tetragonal bismuth(III) oxyiodide was studied in r2SCAN+rVV10, where its enthalpy of formation equals -1.10 eV/atom.
Within r2SCAN meta-GGA, the (01-11) face of Al₂LaSi₂ (P-3m1, no. 164) is found to have a γ_surf of 0.79 J/m².
Within PET-OMat corrected by r2SCAN, by classical dynamics, UBa₂Na₂O₂S₄ (P-1, no. 2) (remark: an upper limit) is found to have a log10 of the Na tracer diffusion coefficient (or its upper bound) at 600 K with 2% Na vacancies, from MD with a DFT-corrected potential of -7.04 cm²/s and a logarithm of the sodium ion conductivity (or its upper limit) at 600 K with 2% vacancies on the sodium sublattice of -2.68 log₁₀ of S/cm.
Ga2In2PAs3 on Ga4AsSb3 at −1% strain, anion first was studied in VASP (LAK) (remark: positive if it keeps its carrier in the second material), where its VBM offset equals 0.558 eV and its CBM offset equals 0.0715 eV.
AlWTiB₆ (R3m, no. 160) was studied in r2SCAN meta-GGA, where its enthalpy of formation equals -0.47 eV/atom.
Ge: germanium with 1 O, 2 P and 1 H added, and 2 Ge removed, in charge state +1, structure be936c was studied in our DFT code (PBEsol), where its energy change from the start equals 0.36 eV.
Within the study of doping limits (r2SCAN, against HSE06's band edges), HfLi₂N₂ (P-3m1, no. 164) is found to have an EF − EV at the p-type doping limit of 0.43 eV and an n-type Fermi-level pinning position below the conduction band edge of 0.24 eV.
Within RPBE, Ru(0001) with an overlayer of rhodium, held at −0.5% strain and 245 °C is found to have an εd of -1.88 eV, a minimum exchange energy with the second layer of 0.41 eV and a CO adsorption energy E_ads of -1.51 eV.
Within r2SCAN meta-GGA, thenardite-type cadmium orthosilicate is found to have an enthalpy of formation of -2.07 eV/atom.
The neutral O vacancy in Al₄GeO₁₈As₄ (P1, no. 1) (O-rich) was studied in r2SCAN meta-GGA, where its E_f equals 3.05 eV.
Measurements on BiPO4 (P21/m) find a density of 6.323 g/cm³. BiPO4 (I41/amd) was studied in r2SCAN meta-GGA, where its D_calc equals 6.43 g/cm³, its decomposition energy (negative if stable) equals 31 meV atom⁻¹ and its cohesive energy Ec equals 4.87 eV/atom.
PaEu₂O₄Cl (P4/mmm, no. 123) was studied in r2SCAN meta-GGA, where its enthalpy of formation equals -3.46 eV/atom.
When SrTiO3 (Pm-3m) is measured, the formation enthalpy is -1671 kJ/mol (298 K, Kubaschewski's thermochemical tables). tetragonal strontium titanium trioxide was studied in r2SCAN+rVV10, where its enthalpy of formation equals -3.53 eV/atom.
HfTi2B2C2 (R3m) was studied in DFT (PBEsol), where its magnetization M equals 0.00 μB/atom.
The (100) face of Pt₁₀Li₅K₂ (Amm2, no. 38) was studied in DFT (PBE), where its work function equals 1.50 eV.
Within Quantum ESPRESSO (PBE, equivalent core), a surface of H₃C–Si–Si–NH₂ dimers strained by +2% is found to have a ΔBE(Si 2p, left atom) of 0.25 eV and a shift in 2p binding energy of the Si atom on the right of 0.61 eV.
Within r2SCAN meta-GGA, GaZnLi₃S₄ (Pc, no. 7) is found to have a magnetization M of 0.00 μB/atom.
Within r2SCAN meta-GGA, Ba2SrPt (P3m1) is found to have an enthalpy of formation of -0.50 eV/atom.
The (101) face of NiBaGe (Pnma, no. 62) (no spin) was studied in r2SCAN meta-GGA, where its work function equals 1.88 eV.
Ga-doped Si (10^17.1 cm⁻³) grown at 1200 °C was studied in VASP (PBEsol with hybrid band edges), where its log₁₀ of the free-hole density nh in cm⁻³ equals 17.07, its acceptor level EA equals 0.0431 eV and its thermodynamic supersaturation equals -1.11 eV.
Within HSE06+D3, ThZnN₂ (P3m1, no. 156) is found to have a magnetization M of 0.00 μB/atom.
The (10-12) face of In₂Au₃ (P-3m1, no. 164) was studied in r2SCAN+rVV10, where its work function equals 4.65 eV.
La2BiO4Cl (P4/mmm) was studied in r2SCAN meta-GGA, where its enthalpy of formation equals -2.71 eV/atom.
Within r2SCAN+rVV10, PtIrCsSb₂ (I-4m2, no. 119) is found to have a D_calc of 9.32 g/cm³, a decomposition energy (negative if stable) of 75 meV atom⁻¹, a cohesive energy Ec of 4.41 eV/atom and a total density of states (TDOS) at EF of 0.62 per eV per atom.